Computed values

C3GeSi2 (P6_3mc) (on the lattice of TiSi2C3) was studied in HSE06, where its calculated lowest direct bandgap equals 4.229 eV.

CoGe2Si2Zr (C2) was studied in MACE-MPA-0 (machine-learned potential), where its cell volume per atom equals 15.6 A^3/atom.

Within PET-OMat-S (machine-learned potential), Ni2V (I4/mmm) is found to have a C11 of 224.2 GPa, a C12 of 224.9 GPa, a C13 of 130.4 GPa, a C33 of 339.2 GPa and a C44 of 91.33 GPa.

Within PBE, NaCl-type scandium monobismuthide (+1% uniaxial strain along [111]) is found to have a cell volume per atom of 27.8 A^3/atom.

Y2Ga2AlN5 (I4mm) was studied in PBE, where its cell volume per atom equals 12.0 A^3/atom.

Within r²SCAN+rVV10, cubic double perovskite strontium chromium rhenium oxide (+2.4% biaxial strain in the (110) plane) (remark: doubtful) is found to have a calculated band gap Eg of 0.00 eV. Measurements on Sr2CrReO6 (Fm-3m) find a band gap of 0.21 eV (film, optical absorption and electrical transport).

HfMoN3Zr (P3m1) was studied in BLYP, where its calculated band gap Eg equals 0.00 eV.

Within PET-MAD-S 1.6 (machine-learned potential), WN (P63mc) is found to have a C44 of 57.18 GPa, an isotropic Poisson ratio (VRH) of 0.358, a longitudinal sound speed in the polycrystalline material of 5.168 km s⁻¹, an aggregate shear-wave velocity VS of 2.428 km s⁻¹ and a Debye temperature (elastic) of 356.9 K.

Within PBE+D3, Ag4AsF (R-3m) is found to have a calculated band gap Eg of 0.00 eV.

Within PBEsol, a sheet of Pb2SSe (+4% uniaxial strain along a shortest lattice vector) (remark: doubtful) is found to have an electron affinity of 3.48 eV.

GePd4Si3 (R3) (on the lattice of Co4GeSi3) was studied in PBEsol, where its N(E) within ~0.2 eV of EF equals 0.272 states/eV per atom.

Within PBE, PdPtTe2 (P-3m1) (remark: without LO-TO splitting) is found to have a top zone-centre optical mode of 150 1/cm.

Fe3Ge2Mo3 (Pmmm) was studied in rSCAN (remark: doubtful: it includes the strain energy of another functional's geometry), where its formation energy per atom equals 0.06 eV/atom.

Within LDA, O6Pb2SnTi (P4mm) (remark: doubtful: it includes the strain energy of another functional's geometry) is found to have a formation energy per atom of -2.10 eV/atom.

Within PBEsol, BiLi2NbO6 (R3) (+1.5% biaxial strain in the (0001) plane) (remark: doubtful) is found to have a mh* (harmonic average over directions) of 2.543 m0.

Within LDA, Si4TaV (P2) (+2% biaxial strain in the (001) plane) is found to have a lattice parameter along the a axis of 4.702 Å, a cell parameter along the b axis of 13.06 Å, a unit-cell parameter c of 4.622 Å, a crystallographic density Dx of 7.002 g/cm3, a mean NN distance of 2.526 Å and a minimum distance from Si to its nearest neighbors of 2.479 Å.